EuScO3 (Pnma): theory against experiment

Volume: calculated: r2SCAN 12.63 Å³/atom | lab: 12.59 Å³/atom (diffraction)